PET-MAD, harmonic, on a structure that the potential relaxed and DFT didn't gives LiYF4 (I41/a) (remark: without LO-TO splitting) a top optical phonon of 475 cm⁻¹. Measurements on LiYF4 (I41/a) find a highest zone-centre phonon of 447 cm⁻¹ (Raman). vdW-DF2 predicts that scheelite-type BaMoO4 (I41/a) (remark: without LO-TO splitting) has a top optical phonon of 839 cm⁻¹. When BaMoO4 (I41/a) is measured, the highest zone-centre phonon is 892 cm⁻¹ (spontaneous Raman). BEEF-vdW predicts that K3YF6 (P21/c) (remark: without LO-TO splitting) has a top optical phonon of 435 cm⁻¹. BLYP predicts that diamond cubic Si (Fd-3m) (remark: without LO-TO splitting) has a top optical phonon of 490 cm⁻¹. Measurements on it find a highest zone-centre phonon of 520 cm⁻¹ (Raman scattering). PET-MAD, harmonic, on a structure that the potential relaxed and DFT didn't gives cubic spinel Ga2O4Zn (remark: without LO-TO splitting) a top optical phonon of 698 cm⁻¹. When it is measured, the highest zone-centre phonon is 706 cm⁻¹ (powder, Raman). SCAN predicts that chalcopyrite GeP2Zn (remark: without LO-TO splitting) has a top optical phonon of 396 cm⁻¹. In experiments on it, the highest zone-centre phonon is 399 cm⁻¹ (optical phonon spectroscopy). r2SCAN+D3 gives B1 LaS (remark: without LO-TO splitting) a top optical phonon of 265 cm⁻¹. AM05 gives HgCr2S4 (Fd-3m) (remark: without LO-TO splitting) a top optical phonon of 370 cm⁻¹. SCAN gives cubic BaF2 (remark: without LO-TO splitting) a top optical phonon of 248 cm⁻¹. Experimentally, it has a highest zone-centre phonon of 240.9 cm⁻¹ (fluorite, single crystal, 300 K, Raman spectroscopy). r2SCANh gives rock-salt EuS (Fm-3m) (remark: without LO-TO splitting) a top optical phonon of 179 cm⁻¹. Measurements on it find a zone-centre TO phonon of 186.5 cm⁻¹ (cubic, 2 K, IR measurement). HSEsol gives chalcopyrite CuGaS2 (remark: without LO-TO splitting) a top optical phonon of 376 cm⁻¹. Experimentally, it has a highest zone-centre phonon of 372 cm⁻¹ (chalcopyrite, Raman spectroscopy). vdW-DF3-opt2 gives wolframite-type MgWO4 (P2/c) (remark: without LO-TO splitting) a top optical phonon of 898 cm⁻¹. When it is measured, the highest zone-centre phonon is 916.8 cm⁻¹ (wolframite, highest Raman-active mode (Ag); infrared modes not listed, Raman spectroscopy). rVV10 gives powellite (CaMoO4) (remark: without LO-TO splitting) a top optical phonon of 844 cm⁻¹. Measurements on CaMoO4 (I41/a) find a highest zone-centre phonon of 879 cm⁻¹ (spontaneous Raman). vdW-DF-cx predicts that ClO3Rb (R3m) (remark: without LO-TO splitting) has a top optical phonon of 889 cm⁻¹. DFT (PBEsol) gives scheelite-type CaO4W (remark: without LO-TO splitting) a top optical phonon of 906 cm⁻¹. Measurements on it find a highest zone-centre phonon of 912 cm⁻¹ (scheelite, quoted from earlier observation). optB86b-vdW predicts that CrO6Sc3 (R-3) (remark: without LO-TO splitting) has a top optical phonon of 676 cm⁻¹.